First-principles data

Compound & Space group & Case & measured & Functional & Remark & Result \\
\hline
AlN & F-43m & +1% biaxial strain in the (111) plane & unstrained AlN (zincblende, F-43m): band gap 5.34 eV & PBE0 & - & calculated energy gap 5.20 eV \\
La2MoN2O2 & P-6m2 & - & - & LAK & - & total magnetic moment per atom 0.18 μB/atom \\
K3TaNb2O9 & P4mm & +1% uniaxial strain along [110] & - & GGA-PBEsol & - & a 3.991 Å; lattice parameter c 12.05 Å; ρ 5.434 g/cm³; mean nearest-neighbour (NN) spacing 2.116 Å; d_min(Nb–first shell) 1.895 Å; distance from Nb to its farthest first-shell neighbor 2.120 Å \\
NaLaTi2O6 & I-42m & +2.4% biaxial strain in the (100) plane, other dimensions held & - & rSCAN & - & calculated smallest valence-to-conduction band gap at the same k-point 2.242 eV \\
NaLiNb2O6 & R3 & at 12 GPa & - & GGA-PBE & - & a 5.220 Å; lattice parameter c 13.59 Å; ρ 4.843 g/cm³; mean nearest-neighbour (NN) spacing 1.931 Å; d_min(Na–first shell) 2.189 Å; distance from Na to its farthest first-shell neighbor 2.451 Å \\
HfTiN & Cmmm & - & - & GGA-PBEsol & - & distance from N to its farthest first-shell neighbor 2.207 Å \\
Mg2CdZnTe4 & Cm & - & - & GGA-PBEsol & - & calculated energy gap 1.24 eV \\
β-YDS & C2/m & -0.8% biaxial strain in the (100) plane & Y2Si2O7 (C2/m): a = 6.873, b = 8.97, c = 4.718 Å (298 K, on the paper's own axes); unstrained Y2Si2O7 (β, C2/m): density 4.02 g/cm³ (theoretical (X-ray) density) & GGA-PBE & - & a 6.950 Å; lattice constant b 8.991 Å; lattice parameter c 4.743 Å; ρ 3.957 g/cm³; mean nearest-neighbour (NN) spacing 1.752 Å; d_min(Y–first shell) 2.251 Å \\
beryllium chromite (BeCr2O4) & Pnma & - & ordered moment 2.75 μB (for Cr, 4.2 K, Cr II site) & PBE+U & - & largest local magnetic moment (spin contribution) 3.000 Bohr magnetons \\
SnSi3O8 & C2 & +2% biaxial strain in the (001) plane & - & GGA-PBE & - & a 7.480 Å; lattice constant b 7.449 Å; lattice parameter c 7.333 Å; ρ 2.690 g/cm³; mean nearest-neighbour (NN) spacing 1.656 Å; d_min(Si–first shell) 1.622 Å \\
monoclinic GaAlO3 & C2/m & +1.8% shear strain between [001] and [010] & - & GGA-PBEsol & - & mean nearest-neighbour (NN) spacing 1.847 Å; d_min(Al–first shell) 1.857 Å; distance from Al to its farthest first-shell neighbor 2.023 Å \\
Hf3GeSn2 & P-6m2 & - & - & SCAN & doubtful: it includes the strain energy of another functional's geometry & ΔHf -0.23 eV per atom \\
NiCoPt6 & P4mm & - & - & SevenNet-l3i5 (machine-learned potential) & not the ground state & Voigt–Reuss–Hill shear modulus 78.83 GPa; Young's modulus (Voigt–Reuss–Hill average) 213.0 GPa; highest Γ-point phonon frequency of the simulation cell 180.5 cm-1; Voigt-Reuss-Hill Poisson ratio ν_VRH 0.351; longitudinal wave velocity of the polycrystalline aggregate 4.335 km/s; transverse elastic wave velocity in the polycrystal 2.078 km/s \\
In4AlSb5 & Imm2 & - & - & PET-OMAD-S (machine-learned potential) & - & softest optical mode frequency at q = 0 (negative if unstable) 34.71 cm-1 \\
luberoite (Pt5Se4) & - & -3% biaxial strain in the (001) plane & - & GFN1-xTB (tight binding) & - & N(E) within ~0.4 eV of EF 0.391 states/eV per atom; energy difference ΔE with respect to the unstrained lattice 19.96 meV atom⁻¹; mean in-plane stress (negative in compression) -5.864 GPa \\
InGaS2 & P-6m2 & +1.5% biaxial strain in the (0001) plane & - & r2SCAN+rVV10 & - & energy difference ΔE with respect to the unstrained lattice 3.737 meV atom⁻¹; mean in-plane stress (negative in compression) 1.726 GPa \\
phosphorus(V) fluoride (PF5) & P6_3/mmc & - & a = 5.563, c = 6.176 Å (hexagonal, frozen solid) & r2SCAN+D3(BJ) & doubtful & a 5.380 Å \\
Fe2PtCo & Pmm2 & - & - & GGA-PBEsol & - & calculated energy gap 0.00 eV \\
Sr2ZrNbO6 & P4/mmm & - & - & DFT-LDA & - & N(E) within ~0.2 eV of EF 0.228 states/eV per atom \\
HgZn3S3Te & Cm & -1.5% uniaxial strain along [001] & - & DFT-LDA & doubtful: it includes the strain energy of another functional's geometry & energy difference ΔE with respect to the unstrained lattice -0.234 meV atom⁻¹ \\
GeSi3 & R3m & -2% biaxial strain in the (0001) plane & Si0.75Ge0.25 (diamond-type random alloy, Fd-3m): highest zone-centre phonon 502 cm⁻¹ (film, 300 K, Raman scattering) & GGA-PBE & without LO-TO splitting & ω_max(Γ) 502 cm-1 \\
KSbN2O8 & R-3 & - & - & GGA-PBE & - & a 4.611 Å; lattice parameter c 24.09 Å; ρ 3.558 g/cm³; mean nearest-neighbour (NN) spacing 1.553 Å; d_min(N–first shell) 1.244 Å; distance from N to its farthest first-shell neighbor 1.244 Å \\
CaZnO2 & Cm & - & - & MACE-MPA-0 (machine-learned potential) & - & average volume per atom 14.6 Å3/atom \\
AgCrS2 & C2/m & +2.4% biaxial strain in the (001) plane, other dimensions held & - & GGA-PBEsol & - & mean nearest-neighbour (NN) spacing 2.380 Å; d_min(S–first shell) 2.371 Å; distance from S to its farthest first-shell neighbor 2.407 Å \\
In3GaAl2N6 & Cm & - & - & GGA-PBE & - & hole effective mass (harmonic mean over directions) 0.338 m0 \\
2H-zinc(II) sulfide & - & - & shear modulus 33.3 GPa (single crystal), Young's modulus 87.3 GPa (single crystal), C11 122 GPa (single crystal, ultrasonic), C12 66.3 GPa, C13 45 GPa (single crystal, ultrasonic), C33 138 GPa (single crystal, ultrasonic) & PET-OMAD-S (machine-learned potential) & - & Voigt–Reuss–Hill shear modulus 35.03 GPa; Young's modulus (Voigt–Reuss–Hill average) 91.00 GPa; stiffness matrix element C11 125.5 GPa; stiffness matrix element C12 56.33 GPa; stiffness matrix element C13 42.43 GPa; stiffness matrix element C33 145.3 GPa \\
Ga3P2As & P3m1 & +4.5% shear strain between [11-20] and [0001] & - & GLLB-SC & - & hole effective mass (harmonic mean over directions) 0.215 m0 \\
Ga4N3Cl3 & - & sheet, +2% uniaxial strain along a shortest lattice vector & - & HSE06@PBE & - & calculated smallest valence-to-conduction band gap at the same k-point 3.791 eV \\
WGeSiO6 & P2 & - & - & r²SCAN & - & calculated energy gap 3.36 eV \\
ZrTaPdZn & P4mm & - & - & PW91+SOC & - & N(E) within ~0.2 eV of EF 1.008 states/eV per atom; ⟨vF⟩ 3.208 10⁵ m/s \\
ZnSnO2 & P4mm & - & - & HSE06@PBE & - & calculated energy gap 2.23 eV \\
Sr2NbTiO6 & I4/m & - & - & r²SCAN & - & average volume per atom 12.5 Å3/atom \\